Computed values

- Rb2PbO3 in Cmcm: PBE V/N 21 Å³ per atom [experiment: Rb2PbO3 (Cmc21): volume 20.34 Å³/atom (diffraction)]
- Zr6FeTe2 in P-62m: r2SCAN V/N 21 Å³ per atom
- orthorhombic divanadium hydride in C222: r2SCAN V/N 10 Å³ per atom
- rhombohedral BaLaPt$_7$ in R$\bar{3}$m: r2SCAN V/N 20 Å³ per atom
- Mn3(BO3)2 in Cc: HSE06 V/N 11 Å³ per atom [experiment: Mn3(BO3)2 (Pnnm): volume 10.35 Å³/atom (diffraction)]
- Ta2ReB2 in P4/mbm: PBE V/N 12 Å³ per atom
- Ni4GaAs in Pmn21, no spin: r2SCAN V/N 12 Å³ per atom
- Rb2Te in Fddd: r²SCAN+rVV10 V/N 41 Å³ per atom